(11-20) NaKCl2 surface in No. 166, d_slab = 10.6 Å by revPBE -> calculated lowest direct band-gap energy E_dir 4.301 eV
Sb2Te3 in No. 62, freestanding sheet, 2-layer slab by DFT-LDA -> calculated lowest direct band-gap energy E_dir 0.673 eV
PbBr2 in P3m1, sheet, 2 layers by r2SCAN+rVV10 -> calculated lowest direct band-gap energy E_dir 3.166 eV [measured: bulk PbBr2 (Pnma): band gap 4.1 eV (8 K, two-photon excitation spectroscopy)]
GeI2 in No. 166 by PBE0@PBE -> calculated lowest direct band-gap energy E_dir 3.287 eV [measured: GeI2 (P-3m1): band gap 2.59 eV (optical measurement)]
(0 1 0) Cd2ZnS2Se surface in No. 44, d_slab = 8.3 Å by GLLB-SC -> calculated lowest direct band-gap energy E_dir 2.761 eV
YSc2InN4 in No. 139 by DFT (PBEsol) -> calculated lowest direct band-gap energy E_dir 0.601 eV
(11-20) BaHfS3 surface in No. 156, d_slab = 6.7 Å by PBE0@PBE -> calculated lowest direct band-gap energy E_dir 3.717 eV
m-HfO2 by DFT-LDA -> calculated lowest direct band-gap energy E_dir 4.110 eV [measured: smallest direct gap 5.61 eV (monoclinic, powder, 300 K, diffuse reflectance)]
(10-10) wurtzite GaP surface, d_slab = 13.5 Å by PBE+D3(BJ) -> calculated lowest direct band-gap energy E_dir 1.534 eV [measured: GaP (P63mc): band gap 2.19 eV (nanostructure, film, 10 K, photoluminescence excitation)]
(11-20) InAlAsBi surface in No. 160, d_slab = 20.1 Å by DFT (PBE) (remark: doubtful: the gap is so narrow that the bands may be crossed or inverted) -> calculated lowest direct band-gap energy E_dir 0.173 eV
orthorhombic Ag2SO4 in Fddd, (010) surface, 11.3 Å film by HSE06@PBE -> calculated lowest direct band-gap energy E_dir 3.210 eV
zinc-blende AlP in F-43m by DFT (PBEsol) -> calculated lowest direct band-gap energy E_dir 2.979 eV [measured: smallest direct gap 3.6 eV (298 K)]
GeBiSbTe4 in No. 160, freestanding sheet, 2-layer slab by rSCAN -> calculated lowest direct band-gap energy E_dir 0.608 eV [measured: bulk GeBiSbTe4 (trigonal, R-3m): band gap 0.2 eV]
(0 1 0) M'-LuTaO4 surface in No. 13, d_slab = 5.4 Å by r2SCAN meta-GGA -> calculated lowest direct band-gap energy E_dir 5.185 eV
HfSnS4 in C2/m, sheet, 1 layer by LDA (VWN) (remark: doubtful: the gap is so narrow that the bands may be crossed or inverted) -> calculated lowest direct band-gap energy E_dir 0.792 eV
(0 1 0) α-HAlO2 surface, d_slab = 7.1 Å by PBE0@PBE -> calculated lowest direct band-gap energy E_dir 6.450 eV
ZnTe in No. 216 by PBE0@PBE -> calculated lowest direct band-gap energy E_dir 2.915 eV [measured: band gap 2.26 eV]
(0 1 0) InGa2N3 surface in No. 44, d_slab = 15.0 Å by rev-vdW-DF2 -> calculated lowest direct band-gap energy E_dir 0.700 eV
(1 0 0) In2Ga3PAs4 surface in No. 119, d_slab = 8.2 Å by PBE+D3(BJ) -> calculated lowest direct band-gap energy E_dir 1.082 eV
Ga4AlAs4Sb in Imm2 by DFT (PBEsol) (remark: doubtful: the gap is so narrow that the bands may be crossed or inverted) -> calculated lowest direct band-gap energy E_dir 0.137 eV
Ga3AlAs4 in No. 160 by HSE06+D3(BJ)-ATM -> calculated lowest direct band-gap energy E_dir 1.601 eV [measured: Ga0.75Al0.25As (alloy, F-43m): band gap 1.81 eV (film, 300 K, direct, reflectivity)]
WSeTe in No. 186, freestanding sheet, 3-layer slab by DFT-LDA -> calculated lowest direct band-gap energy E_dir 0.223 eV
(0 1 0) BaGa2As2 surface in No. 14, d_slab = 20.2 Å by PBE0@PBE -> calculated lowest direct band-gap energy E_dir 1.891 eV
(1 0 0) Ga2AlAsSb2 surface in No. 44, d_slab = 8.6 Å by HSE06@PBE -> calculated lowest direct band-gap energy E_dir 1.039 eV
β-InSe in No. 194, freestanding sheet, 2-layer slab by PBE0@PBE -> calculated lowest direct band-gap energy E_dir 2.338 eV [measured: InSe (P63/mmc): band gap 1.34 eV (as the energy of the lowest free exciton, at 17 K, by optical absorption, on a single crystal)]
NaLiH4N2 in No. 43 by HSEsol -> calculated lowest direct band-gap energy E_dir 3.593 eV
Pt4Tl2Bi3I3 in Cm, sheet, 1 layer by r2SCAN+D3(BJ) -> calculated lowest direct band-gap energy E_dir 1.462 eV
(0001) α-quartz SiO2 surface in No. 154, d_slab = 9.2 Å by DFT-LDA -> calculated lowest direct band-gap energy E_dir 3.689 eV [measured: bulk SiO2 (P42/mnm): optical gap 8.75 eV (single crystal, 290 K, optical absorption threshold)]
α-GeSe in No. 62, freestanding sheet, 1-layer by HSE06@PBE -> calculated lowest direct band-gap energy E_dir 1.619 eV [measured: GeSe (Pnma): smallest direct gap 1.52 eV (nanostructure, 4 layers, diffuse reflectance)]
BiSbSe3 in No. 160 by GLLB-SC -> calculated lowest direct band-gap energy E_dir 0.251 eV
(11-20) YCoO3 surface in No. 167, d_slab = 5.3 Å by DFT-LDA (remark: doubtful: the gap is so narrow that the bands may be crossed or inverted) -> calculated lowest direct band-gap energy E_dir 0.203 eV
CsI in Fm-3m by HSE06@PBE -> calculated lowest direct band-gap energy E_dir 4.759 eV [measured: CsI (Pm-3m): band gap 6.2 eV]